In the lab, unstrained NaH (Fm-3m) shows a volume of 14.53 Å³/atom (diffraction). DFT (PBE) predicts that rocksalt sodium hydride (+2% (001) biaxial strain) has a mean atomic volume of 14.6 Å^3/atom.